Computed values

| crystal | space group | case | theory | remark | result | expt. |
|---|---|---|---|---|---|---|
| orthorhombic GaAlNP | No. 25 | -1% (001) biaxial strain | DFT-PBE | doubtful | density of states within about 0.2 eV of the Fermi level 0.049 states/eV per atom | - |
| trigonal InScNP | No. 156 | +1.5% (0001) biaxial strain | DFT-PBE | - | calculated smallest direct gap 1.237 eV | - |
| orthorhombic ordered In0.6Ga0.2Al0.2P | No. 44 | - | LAK | - | mean electron effective mass 0.19 electron masses | - |
| rhombohedral PdCo | No. 166 | - | revPBE | not the ground state | net magnetic moment 0.0 μB per atom | PdCo (phase not stated): saturation moment per atom = 1.16 μB |
| T1-phase sodium niobium oxide | No. 63 | - | DFT-r2SCAN | - | energy relative to the Pm-3m structure -24.10 meV/atom | - |
| trigonal Ag2CuIn | No. 156 | shear strain of +6.75% between the [11-20] and [0001] directions | DFT-r2SCAN | - | mean distance to the nearest neighbour 2.695 Å; shortest distance from In to its first shell of neighbours 2.691 Å; longest distance from In to its first shell of neighbours 3.171 Å | - |
| tetragonal BaPbSn2O6 | No. 123 | - | DFT (LDA) | - | calculated smallest direct gap 1.738 eV | - |
| cubic ordered BaZr0.5Ti0.5O3 | No. 225 | - | DFT-PBEsol | - | density 6.246 g/cm³; mean distance to the nearest neighbour 2.174 Å; lattice constant a 8.154 Å; shortest distance from Ti to another atom 1.983 Å | - |
| bulk Janus 3R-MoSSe | - | -1% (0001) biaxial strain | GFN1-xTB (tight binding) | doubtful: it relaxed to a cell whose proportions differ from the given one's by over 8%; without LO-TO splitting | highest zone-center phonon frequency 368 cm⁻¹ | MoSSe (Janus 2H-type monolayer, P3m1): highest zone-centre phonon = 441 cm⁻¹ (monolayer, 298 K, Raman) |
| rhombohedral K4BePAs | No. 160 | shear strain of +3.38% between the [1-100] and [0001] directions | RPBE+D3 | doubtful | hole mass (harmonic mean over directions) 2.819 m_e | - |
| CaPbTi2O6 | P4/mmm | at 8 GPa | DFT-PBEsol | - | change in volume -3.789 % | - |
| orthorhombic Ca4FeTaO8 | No. 65 | - | PBE+U | - | largest spin moment on one atom 4.115 μB | - |
| B3 hafnium mononitride | - | - | DFT (LDA) | doubtful | mean Fermi velocity 7.370 10⁵ m/s | - |
| pyrochlore Pb2Nb2O7 | - | - | DFT-PBEsol | - | hole mass (harmonic mean over directions) 1.724 m_e | - |
| FeNiSbBr | P3m1 | - | DFT (LDA) | - | density of states within about 0.2 eV of the Fermi level 1.297 states/eV per atom; mean Fermi velocity 1.823 10⁵ m/s; spin polarisation near the Fermi level -64.37 %; largest spin moment on one atom 2.034 μB | - |
| tetragonal LaAgTi2O6 | No. 123 | +1.2% (001) biaxial strain | DFT-PBE | - | calculated band gap 1.8 eV | - |
| orthorhombic ordered Ga0.5Al0.5Sb | No. 31 | - | DFT-PBE | - | mean electron effective mass 0.03 electron masses | - |
| marcasite-type FeSe2 | Pnnm | - | DFT (LDA) | doubtful: it includes the strain energy of another functional's geometry | formation energy -0.5 eV per atom | formation enthalpy = -108.7 kJ/mol (298 K) |
| Si5GeP8 | Pm | - | DFT-PBEsol | - | calculated band gap 0.0 eV | - |
| hexagonal InGaAlP3 | No. 186 | - | DFT-PBEsol | - | lowest optical phonon at the zone centre (negative if imaginary) 37.97 cm⁻¹ | - |
| cubic Co3LaB | No. 221 | - | MACE-MPA-0 (machine-learned potential) | - | formation energy -0.2 eV per atom | - |
| hexagonal TiMoSi | No. 189 | - | SevenNet-0 (machine-learned potential) | - | shear modulus (Hill average) 47.63 GPa; Young's modulus (Hill average) 130.6 GPa; elastic constant C11 254.5 GPa; elastic constant C12 170.4 GPa; elastic constant C13 132.7 GPa; elastic constant C33 180.6 GPa | - |
| ferroelectric LiTaO3 | R3c | - | PET-MAD-S 1.6+D3(BJ) (machine-learned potential) | - | lowest optical phonon at the zone centre (negative if imaginary) 145.6 cm⁻¹ | - |
| rhombohedral ordered Sc0.5Al0.5N | No. 166 | - | PET-OMat-S (machine-learned potential) | - | volume 10 Å³ per atom | - |
| hexagonal ordered W0.5Mo0.5SeTe | No. 187 | +1.2% (0001) biaxial strain | DFT (LDA) | - | mean electron effective mass 0.64 electron masses | - |
| cubic ordered CdTe0.75Se0.25 | No. 215 | +1.5% (111) biaxial strain | PBE+D3(BJ) | - | lowest optical phonon at the zone centre (negative if imaginary) 32.68 cm⁻¹ | - |
| rhombohedral YInAl2O6 | No. 155 | -3% (0001) biaxial strain | DFT-PBE | - | volume 10 Å³ per atom | - |
| orthorhombic ZrWO5 | No. 31 | +2.4% (010) biaxial strain | DFT-PBEsol | - | longest distance from O to its first shell of neighbours 2.098 Å; strain normal to the (010) plane -1.231 % | - |
| monoclinic LiCu7O4 | No. 12 | - | PBE+D4 | - | mean electron effective mass 2.48 electron masses | - |
| trigonal Ge4PbC3 | No. 156 | - | DFT-PBE | - | formation energy 0.8 eV per atom | - |
| trigonal ZnSnAs2 (zinc tin diarsenide) | No. 156 | - | PET-OMat-S (machine-learned potential) | - | bulk modulus 50 GPa | - |
| Cs2ClBr | P4/mmm | - | HSE06@PBE | - | calculated smallest direct gap 5.568 eV | - |